trigonal Sn3SiGe4 (P3m1, No. 156), +3% uniaxial strain parallel to [0001] | DFT (PBE) | mean density of states in a window of roughly ±0.2 eV centred on EF: 0.206 states/eV per atom | E_strain: 6.786 meV per atom | uniaxial stress (tension positive): 2.720 GPa
Ba2TiTaO6 (P4/mmm), +3.38% shear strain between [100] and [001] | r2SCAN meta-GGA | mean density of states in a window of roughly ±0.2 eV centred on EF: 0.232 states/eV per atom | E_strain: 5.043 meV per atom | shear component of the stress tensor: 3.631 GPa
Ni (nickel) | r2SCAN meta-GGA | mean density of states in a window of roughly ±0.2 eV centred on EF: 1.200 states/eV per atom | average vF: 3.628 10⁵ m/s | near-EF spin polarization: -76.70 % | highest spin moment of any atom: 0.827 μB [measured: ordered moment 0.62 μB (for Ni, neutron scattering)]
Au5Bi (R32), +1.6% uniaxial strain along [1-100] | PBE+D3 | mean density of states in a window of roughly ±0.2 eV centred on EF: 0.243 states/eV per atom | E_strain: 0.084 meV per atom | uniaxial stress (tension positive): 0.021 GPa
cubic Li2MgTl (Fm-3m, No. 225) | DFT-LDA | mean density of states in a window of roughly ±0.2 eV centred on EF: 0.306 states/eV per atom | average vF: 10.22 10⁵ m/s | Drude plasma energy ħω_p averaged over directions: 6.711 eV | orientationally averaged ρλ figure of merit: 11.17 10⁻¹⁶ Ω m²
Ti3MoN2 (Imm2), +1.5% uniaxial strain along [010] | r2SCAN meta-GGA | mean density of states in a window of roughly ±0.2 eV centred on EF: 0.685 states/eV per atom
tetragonal HfSnS4 (P-4m2, No. 115) | rSCAN (remark: doubtful) | mean density of states in a window of roughly ±0.2 eV centred on EF: 0.061 states/eV per atom
gray antimony (Sb), biaxially strained by -1.5% in the (0001) plane | DFT (PBEsol) (remark: doubtful) | mean density of states in a window of roughly ±0.2 eV centred on EF: 0.121 states/eV per atom
hexagonal WN (tungsten mononitride) (P63mc, No. 186) | WC | mean density of states in a window of roughly ±0.2 eV centred on EF: 0.676 states/eV per atom | average vF: 3.955 10⁵ m/s
cubic Sr (strontium) (Im-3m, No. 229), biaxially strained by -0.8% in the (001) plane | DFT (PBEsol) | mean density of states in a window of roughly ±0.2 eV centred on EF: 1.123 states/eV per atom | E_strain: 0.114 meV per atom | average in-plane stress (σxx + σyy)/2 (tensile > 0): -0.048 GPa
monoclinic BaSc2ZrS4 (C2/m, No. 12), biaxially strained by +1.5% in the (001) plane | DFT (PBEsol) | mean density of states in a window of roughly ±0.2 eV centred on EF: 0.434 states/eV per atom
tetragonal TaNbCo6 (P4/mmm, No. 123), shear strain of +0.75% between the [110] and [001] directions | DFT (PBE) (remark: doubtful: the differences between the cells may be largely numerical noise or rounding) | mean density of states in a window of roughly ±0.2 eV centred on EF: 1.022 states/eV per atom